First-principles data

- CdI2-type silicon(IV) sulfide (P-3m1, trigonal): r²SCAN+rVV10 theoretical bandgap energy 1.70 eV
- GeSi2As3 (Cmc21, orthorhombic), carriers: holes: HSE06 with spin-orbit coupling where it matters, averaged at 300 K, over all directions average hole effective mass (HSE06) 0.26 m₀
- MgBe2N2 (P-3m1, trigonal): MPB, on r²SCAN with the gap of HSE06 shortest wavelength with anomalous dispersion in a waveguide 504 nm
- K3NaGa4O8 (P21, monoclinic): DFT-HSE06 theoretical bandgap energy 4.77 eV
- B1 neodymium monotelluride: r²SCAN+rVV10, for the best-conducting or the mean polarisation (remark: above a zero of ε1 at 2.11 eV that is too damped to count) lowest plasmon energy (best-conducting or mean polarization) 10.35 eV
- Hg2ZnTe3 (I-4m2, tetragonal): r²SCAN with the gap of HSE06, with independent particles film k at 248 nm 1.83, film refractive index at 248 nm 2.58
- Pt2IrTeSe5 (P2/m): DFT-HSE06 theoretical bandgap energy 0.33 eV
- L21 Ru2FeSi(331) surface: DFT-r2SCAN work function φ 4.55 eV
- Ti6MnFe14Si7 (R-3, rhombohedral): r²SCAN+DMFT at 600 K with a fixed double counting, paramagnetic, with an assumed rate for phonons DMFT resistivity at 600 K 885 uOhm cm, thermopower S (DMFT, PM phase, 600 K) -34 μV/K
- Sc2Si2Se (P-6m2, hexagonal): DFT-r2SCAN net magnetic moment μ 0.00 μB/atom
- BiO2 (C2/c), temperature: 300, grain: 50: r²SCAN+rVV10 κL,c(300 K) from DFT (r2SCAN) + phonon BTE 5.55 W m⁻¹ K⁻¹, κL/κL,bulk for 50 nm grains at 300 K (r2SCAN+vdW) 62 %
- PtB (platinum monoboride) (P-3m1, trigonal): DFT-r2SCAN cell volume per atom 11.6 Å³ per atom; vs measured: PtB (P63/mmc): volume = 9.91 Å³/atom (diffraction)
- MnCoNi6 (Fm-3m): DFT-r2SCAN K0 205 GPa
- Mg2InN (P63/mmc): DFT-r2SCAN cell volume per atom 17.0 Å³ per atom
- Ta2NiAl3(11-23) surface (R-3m, rhombohedral), without spin polarization: DFT-r2SCAN specific surface energy 2.50 J/m2
- hexagonal Bi2Ge2Te5 (P-3m1, trigonal): rev-vdW-DF2 formation energy -0.16 eV atom⁻¹; vs measured: formation enthalpy = -210 kJ/mol (powder, 298 K, EMF of concentration cells)
- TbCu3FeTi3O12 (R-3, rhombohedral), temperature: 300: Boltzmann equation in the hybrid HSE06 mean phonon Γ/ω (HSE06, 300 K) 3.4 %, fractional contribution of the wave-like channel to κph at T = 300 K (BTE, HSE06 force constants) 26.76 %
- Sr4CdSi7 (P3m1, trigonal): DFT-r2SCAN crystallographic density Dx 3.78 g/cc, atomisation energy per atom 3.81 eV atom⁻¹, density of states at the Fermi level 0.265 per eV per atom
- LaCd9Zn2 (I41/amd, tetragonal): DFT-r2SCAN lowest optic-mode frequency ω_opt,min 27 cm-1, maximum zone-center phonon frequency without the nonanalytic correction 171 cm-1, frequency of La vibrating in phase with its periodic images 76 cm-1
- Sr3AuSn3 (C2/m): DFT-r2SCAN K0 41 GPa
- Mg2CoH6 (Fm-3m, cubic): r²SCAN, from the optical spectrum Drude plasma frequency 3.32 eV
- Li2MgSn2Te4 (R-3m): r²SCAN+rVV10 (remark: without LO-TO splitting) ω_max(Γ) 313 cm-1
- BaNbO3 (R-3m, rhombohedral): r²SCAN+rVV10 K0 114 GPa
- MgTiCl6 (P-31m, trigonal): r²SCAN+rVV10 crystallographic density Dx 2.39 g/cc, energy above the lowest-energy combination of other phases 71 meV/atom, atomisation energy per atom 3.78 eV atom⁻¹